Simulation summary

At the PBEsol level, 4H-BaMnO3 (space group P63/mmc) (-3% biaxial strain in the (11-20) plane) (remark: not the ground state; doubtful: the k-mesh, or the interpolation on it, may be too coarse) shows a magnetization M of 0.60 μB/atom. At the PBEsol level, Fe5Co3 (space group Im-3m) (-0.8% biaxial strain in the (001) plane) shows a magnetization M of 2.28 μB/atom. At the PBEsol level, MnAl (space group Pm-3m) (+3% shear strain between [110] and [001]) shows a magnetization M of 0.93 μB/atom. According to LAK, Co2RuSi (space group Fm-3m) (cell parameters taken from Co2FeSi) has a magnetization M of 1.27 μB/atom. According to PBEsol, Cr2Te3 (dichromium tritelluride) (space group P-31c) has a magnetization M of 1.21 μB/atom. Experiment gives it a net moment of 0.8 μB/atom (from magnetisation measurements). According to PBE+U, CsRbCr2F8 (space group Pmmn) has a magnetization M of 0.00 μB/atom. At the SCAN level, MnO (manganous oxide) (space group R-3m) (+2% strain along [11-20], no Poisson relaxation) shows a magnetization M of 0.00 μB/atom. According to vdW-DF, CoFe (space group Cmmm) (under uniaxial strain of +0.5% in the [001] direction) has a magnetization M of 2.13 μB/atom. Experimentally, unstrained CoFe (CsCl type (B2), Pm-3m) has a saturation moment per atom of 2.35 μB (atomically ordered).